compound & symmetry & system & functional & remark & calculated energy gap [eV] & measured \\
\hline
monoclinic Zn5S3Te2 & C2 & - & HSE06@PBE & - & 2.54 & - \\
InSb & - & (110)-oriented film, film thickness ~9 Å & PBEsol & - & 0.72 & - \\
monoclinic ZrPtS2Se2 & Pm & - & r2SCAN+D3(BJ) & - & 0.61 & - \\
4H-Ge & P6_3/mmc & (0001)-oriented surface, H-terminated 13.3 Å slab & PBE & doubtful: the gap is so narrow that the bands may be crossed or inverted & 0.12 & - \\
tetragonal Li2ClF & P4/mmm & - & HSE06+D3(BJ) & doubtful: the cells may differ in a second way, such as a distortion that only some of them made, so their differences needn't come from the stated change & 8.08 & - \\
trigonal Te & - & (0001)-oriented surface, 11.9 Å thick film & MS2 & doubtful: the gap is so narrow that the bands may be crossed or inverted & 0.04 & bulk Te (P3121): band gap 0.33 eV (0 K, direct) \\
hexagonal MoSSe & P6_3mc & - & r²SCAN & - & 0.78 & MoSSe (P3m1): band gap 1.96 eV (film, 1 layer, 13 K, scanning tunnelling spectroscopy) \\
monoclinic WMoSeTe3 & P2_1/m & 2D sheet, number of layers: 1 & rev-vdW-DF2 & - & 1.24 & - \\
orthorhombic RuIrO4 & Cmmm & (010)-oriented surface, 9.5 Å thick film & LDA & - & 0.00 & - \\
vacancy-ordered double perovskite Rb2WCl6 & Fm-3m & (111)-oriented surface, 17.0 Å thick film & PBE & - & 0.00 & - \\
orthorhombic HfGeO4 & Cmmm & - & PBE & - & 1.50 & - \\
SnSi3H & - & 2D sheet, Cl-terminated in place of the outermost H & vdW-DF-cx & - & 0.73 & - \\